compound & symmetry & system & experiment & method & remark & result \\
\hline
Ta$_2$IrB$_2$ & P4/mbm & neutral vacancy on the Ir sublattice, simulation box of 30 atoms & - & r2SCAN meta-GGA & - & density of states within about 0.4 eV of the Fermi level 0.420 states/eV per atom \\
SnAsTe$_3$ & - & Al-on-As substitution in a sheet, substituted fraction x = 1/7 & - & HSE06 hybrid DFT & - & substitution energy -1.44 eV \\
SnZnO2 & Pm & (010) surface, 5.1 Å film & - & r2SCAN meta-GGA & - & mean distance to the nearest neighbour 1.962 Å; distance between the film's outermost nuclei 3.535 Å; shortest distance between two atoms 1.856 Å \\
MnCoPtAl & F$\bar{4}$3m & (110) slab, film 6.3 angstroms in thickness & - & GAM & doubtful & spin polarisation near the Fermi level -39.20 % \\
IrGe4 & C2/c & - & - & HSE06 hybrid DFT & - & density of states within about 0.4 eV of the Fermi level 0.256 states/eV per atom \\
Mn3N2 & I4/mmm & - & ordered moment = 3.4 μB (for Mn, 11 K, neutron powder diffraction) & DFT (PBEsol) & - & density of states within about 0.4 eV of the Fermi level 0.647 states/eV per atom; largest spin moment on one atom 2.317 μB \\
Fe$_6$SiGe$_2$ & P$\bar{6}$2m & (10$\bar{1}$0) slab, film 11.2 angstroms in thickness & - & HSEsol & - & theoretical band gap 0.00 eV \\
InGa4AlSb6 & Cm & neutral Sb vacancy (site 4 of 4), 36-atom cell, from the pure elements & - & HSE06 hybrid DFT & doubtful: it includes the strain energy of another functional's geometry & defect formation energy 3.25 eV \\
SrCuNiF6 & C2 & (100) surface, 8.1 Å film & - & HSE06 hybrid DFT & - & largest spin moment on one atom 1.789 μB \\
ScZrNi$_2$ & Fm$\bar{3}$m & - & - & r2SCAN meta-GGA & - & lattice constant a 6.346 Å; density 6.591 g/cm³; mean distance to the nearest neighbour 2.748 Å; shortest distance between two atoms 2.748 Å \\
AgIn$_2$ & Fm$\bar{3}$m & neutral interstitial N, 24-site supercell, μ_In at the In-rich limit & - & r2SCAN meta-GGA & doubtful & defect formation energy 2.47 eV \\
ScTaRuIr & F$\bar{4}$3m & Hf-on-Ta substitution, substituted fraction x = 1/8 & - & r²SCAN+SOC & - & density of states within about 0.4 eV of the Fermi level 0.756 states/eV per atom \\
In$_2$SbSe & P4/mmm & (110) slab, film 8.9 angstroms in thickness & - & r2SCAN meta-GGA & doubtful & density of states within about 0.2 eV of the Fermi level 0.233 states/eV per atom \\
Bi$_2$SSe$_2$ & Pnma & (001) slab, film 11.5 angstroms in thickness & - & r²SCAN+rVV10 & - & theoretical band gap 1.47 eV \\
Ti$_4$Cu$_3$Ag$_3$ & Amm2 & - & - & r2SCAN meta-GGA & not the ground state & density 7.578 g/cm³; mean distance to the nearest neighbour 2.673 Å; lattice constant a 4.501 Å; lattice constant b 4.502 Å; lattice constant c 15.26 Å; mean distance from Cu to its 14 nearest neighbours 2.839 Å \\
YSi2 & P6/mmm & (10-11) surface, 13.1 Å film & - & HSE06 hybrid DFT & doubtful: it includes the strain energy of another functional's geometry & surface energy 0.60 J/m2 \\
SrPdAg4 & P-6m2 & - & - & HSE03 & - & density of states within about 0.4 eV of the Fermi level 0.259 states/eV per atom \\
Cu$_2$HgGeSSe$_3$ & Cm & Ag-on-Cu substitution, substituted fraction x = 1/8 & - & DFT (PBEsol) & - & substitution energy 0.33 eV \\
Au$_7$Ag$_5$ & C2/m & In-on-Ag substitution (next to 5 Ag and 7 Au), substituted fraction x = 1/15 & - & r2SCAN meta-GGA & - & lattice constant a 12.44 Å; lattice constant b 4.168 Å; lattice constant c 9.091 Å; mean distance from the doped site to its 12 nearest neighbours 2.929 Å; change in volume per atom 0.494 % \\
CaPtSi & P2$_1$3 & - & - & SevenNet-l3i5 (machine-learned potential) & - & shear modulus (Hill average) 8.53 GPa; Young's modulus (Hill average) 24.70 GPa; elastic constant C11 83.32 GPa; elastic constant C12 77.75 GPa; elastic constant C44 17.22 GPa; Poisson's ratio (Hill average) 0.448 \\
Mo2Pd3 & I4/mmm & - & - & MACE-MPA-0 (machine-learned potential) & - & energy of formation -0.05 eV/atom \\
CoPtGe$_4$ & R$\bar{3}$m & - & - & r²SCAN-L & - & density of states within about 0.4 eV of the Fermi level 0.322 states/eV per atom \\
In2MnZr2Se6 & C2/m & - & - & HLE16 & - & net moment 0.45 μB/atom \\
Co$_2$Pt$_3$Ni & P4/mmm & Au-on-Ni substitution, 25% Au doping & - & DFT (PBEsol) & - & lattice constant a 2.672 Å; lattice constant c 22.17 Å; mean distance from the doped site to its 12 nearest neighbours 2.742 Å; change in volume per atom 2.163 % \\